Computed values

Crystal	Symmetry	System	Functional	Remark	Result	measured
antiperovskite Mn3CuN	Pm-3m	-	DFT (r2SCAN)	the magnetic order is undecided	largest atomic moment 3.18 μB; magnetisation 2.04 T; size of the spin polarisation at Fermi level 6 %; lead of parallel spins over the best other order 2 meV per magnetic atom	Mn3CuN (tetragonal, P4/mmm): ordered moment = 1.12 μB (for Mn, Mn III site, approximate)
Y2(SO4)3	R-3c, rhombohedral	(01-12) surface	DFT (r2SCAN)	-	surface energy 0.47 J/m2	-
Cu2HgO4	I4_1/a, tetragonal	-	r²SCAN, with faces that a learned potential relaxed and DFT didn't	-	formation energy of a 5 nm particle, from slabs that a learned potential relaxed and DFT didn't -0.452 eV per atom	-
TlBiTe2	R-3m, rhombohedral	-	r²SCAN+rVV10	-	formation energy -0.34 eV/atom	-
Ti2SiAs3	P-4m2, tetragonal	(001) surface	DFT (r2SCAN)	-	adsorption energy of O by r2SCAN 0.263 eV	-
YBiTe3	R3m, rhombohedral	-	r²SCAN+D4	-	volume 34.9 Å³/atom	-
ScTe2	P-3m1, trigonal	-	vdW-DF3-opt2	-	formation energy -0.92 eV/atom	-
Ti2V2Co	I4/mmm, tetragonal	-	r²SCAN+rVV10	-	formation energy -0.15 eV/atom	-
Lu4GeSe3	I4/mmm	-	DFT (r2SCAN)	-	density 9.29 g/cm³; energy above competing phases -6 meV/atom; cohesive energy 5.29 eV/atom; states at Fermi level 0.30 per eV per atom	-
Ba2Y2Zn8O13	Cm, monoclinic	-	DFT (r2SCAN)	-	electronic permittivity by r2SCAN 3.92	-
Bi7MnGa16S32	I4, tetragonal	-	DFT (r2SCAN)	-	shear modulus 20 GPa; Young's modulus 47 GPa	-
ordered GeSe0.75S0.25	Pmn2_1, orthorhombic	-	hybrid DFT (HSE06)	-	calculated least direct gap 1.19 eV; calculated band gap with spin-orbit coupling 1.13 eV	GeSe0.75S0.25 (alloy, Pnma): band gap = 1.27 eV (nanostructure, diffuse reflectance)
beta-Ga2O3	C2/m	-	DD-r²SCANH with spin-orbit coupling	-	excess of the least direct gap over the band gap by DD-r2SCANH 0.00 eV	-
Zn2TaN3	Cmc2_1, orthorhombic	Mg interstitial defect	the study of a defect (r²SCAN, against HSE06's band edges, with one trapped carrier's self-interaction removed)	-	defect's formation energy in mid-gap, under the growth that favours it 2.70 eV; interstitial's formation energy in mid-gap, from its element 0.80 eV	-
Zr5CuSn3	P6_3/mcm, hexagonal	(11-22) surface	DFT (r2SCAN)	-	work function 3.85 eV	-
NbSe5	Cmcm, orthorhombic	-	r²SCAN+rVV10	-	density 5.41 g/cm³; energy above competing phases 61 meV/atom; cohesive energy 3.86 eV/atom; states at Fermi level 0.24 per eV per atom	-
Fe2Ge3O8	C2/m	(100) surface	DFT (r2SCAN)	-	surface energy 0.57 J/m2	-
Tb2TeS	R3m	-	DFT (r2SCAN)	-	density 7.90 g/cm³; energy above competing phases -14 meV/atom; states at Fermi level 0.08 per eV per atom	-
half-Heusler TiPtSn	F-43m	-	r²SCANh	-	calculated band gap 1.48 eV	-
La2ScSi2	P4/mbm, tetragonal	-	DFT (r2SCAN)	-	magnetic moment 0.00 μB/atom	-
NiAsO3	P-31m, trigonal	element: Li	r²SCAN+U	-	mean binding energy of Li in the voids 2.66 eV; mean voltage on filling with Li 2.66 V; swelling on filling with Li 18.1 %; energy above rivals once filled with Li 100 meV per atom	-
β-MgMoO4	-	Se interstitial defect	the study of a defect (r²SCAN, against HSE06's band edges)	-	defect's formation energy in mid-gap, under the growth that favours it 3.23 eV; interstitial's formation energy in mid-gap, from its element 3.23 eV	-
Zr4Ni3As8	P-4m2, tetragonal	-	DFT (r2SCAN)	-	calculated band gap 0.00 eV	-
Cu7Ag	Fm-3m, cubic	dilute limit of B doping	DFT (r2SCAN)	-	heat of solution of B on Cu's site 1.93 eV; heat of solution of B on Cu's site at saturation 1.93 eV; change of volume by one atom of B on Cu's site -1.4 Å³	-